DFT results

[HSE06] B2 CoFe (Pm-3m), -1% biaxial strain in the (111) plane: volume = 11.6 Å³/atom [experiment: unstrained CoFe (Pm-3m): volume = 11.66 Å³/atom (diffraction)]
[r²SCAN] BaSrSnTe3 (C2/m): volume = 38.6 Å³/atom
[PBEsol] Zr4PtGe (I422): volume = 19.6 Å³/atom
[PBEsol] Cs2NaInI4 (P2/m), +1% biaxial strain in the (001) plane: volume = 45.6 Å³/atom
[r²SCAN+D3(BJ)] MoSbBi (I4/mmm), +0.5% biaxial strain in the (001) plane: volume = 25.2 Å³/atom
[SevenNet-l3i5 (machine-learned potential)] MgLa2 (Cmcm): volume = 33.1 Å³/atom
[PET-OMat-S (machine-learned potential)] ordered Mg0.5Cd0.5SnSb0.5As1.5 (Cm): volume = 30.7 Å³/atom
[PET-OMat-S (machine-learned potential)] ordered Ba0.5Sr0.5Al2S2Se2 (C222), at 6 GPa: volume = 23.6 Å³/atom
[PET-MAD-S 1.6 (machine-learned potential)] Y2Cu2Zn (Immm): volume = 19.5 Å³/atom
[PET-OMat-S (machine-learned potential)] ZrNbRu2 (P4/mmm): volume = 16.7 Å³/atom
[LDA] ordered Ga0.8Al0.2Sb (I-4): volume = 28.0 Å³/atom
[r²SCAN] D022 VNi3: volume = 10.9 Å³/atom [experiment: volume = 11.14 Å³/atom (diffraction)]
[r²SCAN] HfTi2N2 (Immm): volume = 12.3 Å³/atom
[PET-MAD-S 1.6 (machine-learned potential)] ordered BeHgS0.5Te1.5 (Pmm2): volume = 26.3 Å³/atom
[PET-OMat-S (machine-learned potential)] TlGa2Al3As6 (P3m1): volume = 24.9 Å³/atom
[rVV10] 1T-titanium diselenide, +2.4% uniaxial strain along [1-100]: volume = 22.7 Å³/atom [experiment: unstrained TiSe2 (P-3m1): volume = 21.80 Å³/atom (diffraction)]
[rSCAN] Nb3Rh (Fm-3m): volume = 16.7 Å³/atom [experiment: Nb3Rh (Pm-3n): volume = 16.73 Å³/atom (diffraction)]
[HSE06] Ag2CdVTe4 (I-42m): volume = 32.3 Å³/atom
[Stillinger-Weber (force field)] ordered ZnS0.5Te0.5 (R3m): volume = 24.1 Å³/atom
[r²SCAN-L] VRu2Si (Fm-3m), at 2.5 GPa (remark: not the ground state): volume = 12.9 Å³/atom
[PBEsol] CuZr2 (C2/m): volume = 18.8 Å³/atom [experiment: CuZr2 (I4/mmm): volume = 19.33 Å³/atom (diffraction)]
[HSE06] HfTiMnIr (P4mm): volume = 15.1 Å³/atom
[MS-B86bl] ZrNi2Si2 (Fmmm): volume = 13.6 Å³/atom [experiment: ZrNi2Si2 (I4/mmm): volume = 13.61 Å³/atom (diffraction)]
[PBEsol] CdS (C2): volume = 21.9 Å³/atom [experiment: CdS (F-43m): volume = 24.81 Å³/atom (diffraction)]